Computed values

Crystal; Space group; Theory; Calculated energy band gap [eV]; observed
tetragonal BaMn2Sb2; I4/mmm; HSE06; 0.8; band gap 0.41 eV (tetragonal ThCr2Si2-type, four-probe electrical resistivity)
rhombohedral LuGa(BO3)2; R-3; r2SCAN; 5.6; -
monoclinic Rb2CuV2O4(PO4)2; P2_1/c; r2SCAN; 1.9; -
trigonal K2BaO2; P-3m1; r²SCAN+rVV10; 2.8; -